DFT results

Compound & Space group & System & Theory & Average volume per atom [A^3/atom] & experiment \\
\hline
B$_{5}$P$_{3}$As$_{2}$ & R3m & +1.5% [0001] uniaxial strain & GFN1-xTB (tight binding) & 12.5 & - \\
zinc-blende ZnS & F-43m & - & vdW-DF-cx & 19.4 & volume = 19.09 Å³/atom (diffraction) \\
B2 lithium auride & - & - & DFT (PBE) & 15.5 & - \\
W$_{4}$STe$_{7}$ & Cm & - & optB88-vdW & 26.2 & - \\
MnFePd6 & P4/mmm & - & DFT (PBEsol) & 14.2 & - \\
copper antimony disulphide & Pmn2$_{1}$ & - & PBE+D3(BJ) & 20.2 & CuSbS2 (Pnma): volume = 20.69 Å³/atom (diffraction) \\
GeSn$_{2}$N$_{4}$ & Pm & 6 GPa & DFT (PBEsol) & 14.0 & - \\
LuNi3Al2 & P6/mmm & - & DFT (PBE) & 14.6 & - \\